Task: estimate the DFT (r2SCAN) result for Sb1 Ti1 V2 (Ama2).
Answer: density ρ 7.194 g cm⁻³, avg. NN distance rNN 2.562 Å, length of lattice vector a 5.022 Å, unit-cell parameter b 7.049 Å, cell length c 7.081 Å and mean V-site bond distance (CN = 14) 2.906 Å

Task: estimate the HLE16 result for scheelite LuVO4.
Answer: theoretical band-gap energy 2.58 eV
Experimentally, LuVO4 (I41/amd) has an optical gap of 3.76 eV (at an unstated temperature, by optical absorption, on a single crystal).

Q: What does HISS+SOC give for chalcopyrite CuGaTe2 (I-42d) (+3% uniaxial strain along [100], other dimensions held)?
A: The frequency of the lowest Γ-point optical mode (negative values denote imaginary frequencies) is 61.60 cm-1.

Task: estimate the DFT (r2SCAN) result for Ge1 Hf1 Y1 (P4/nmm).
Answer: electron-phonon resistivity at 300 K 52.5 μΩ cm

Task: estimate the PET-OMAD-S+D3(BJ) (machine-learned potential) result for Ga1 Ge1 K1 S3 Se1 (P1).
Answer: polycrystalline transverse sound velocity 1.820 km s⁻¹ and Debye temperature from elastic wave velocities 208.0 K

Task: estimate the r²SCAN+rVV10 result for TiNbVW (F-43m) (+1.5% biaxial strain in the (001) plane).
Answer: DOS within ~0.2 eV of EF 1.607 states/eV per atom, mean carrier speed at the Fermi energy 3.819 10⁵ m/s, energy relative to the unstrained structure 5.571 meV per atom and avg. in-plane stress (+ = tension) 3.722 GPa

Task: estimate the DFT (PBEsol) result for K4 P2 Pt1 S8 (P-1).
Answer: frequency of the lowest Γ-point optical mode (negative values denote imaginary frequencies) 41.83 cm-1

Q: What does WC give for Al2 Ga2 In1 N5 (Cm) (remark: doubtful: it includes the strain energy of another functional's geometry)?
A: The formation energy referenced to the Imm2 phases of Ga3Al2N5 and In3Al2N5 is 15.43 meV per atom.